Formula, Symmetry, Case, lab value, Theory, Volume per atom [Å3/atom]
Mn-In compound MnIn2, P4/mmm, -, -, PET-OMat-S (machine-learned potential), 20.2
Y2ZnIn, Fm-3m, -, -, HSE06, 24.9
Zr4Sc2C3, C2/m, -, -, PET-MAD-S 1.6 (machine-learned potential), 17.7
SnB2O3F2, P31m, -, -, vdW-DF2, 11.0
molybdenum vanadium boride (MoV2B6), P6/mmm, -, -, PET-OMAD-S (machine-learned potential), 8.0
Ga7AlTe8, P3m1, -, -, HSE06+D3(BJ), 28.8
AlB2N3, P3m1, -, -, PBEsol, 7.4
SnSi7, P-4m2, -1% biaxial strain in the (001) plane, -, PBEsol, 21.3
zirconium titanium copper oxide (ZrTi2CuO), I4/mcm, -, -, SevenNet-l3i5 (machine-learned potential), 14.4
CaSnSeO6, P312, -, -, r2SCAN, 12.6
LuAl2Ga2N5, R3m, -, -, SevenNet-l3i5 (machine-learned potential), 12.3
Pd, -, (111)-plane biaxial strain: +1.5%, unstrained Pd (Fm-3m): volume = 14.75 Å³/atom (diffraction), LDA, 14.3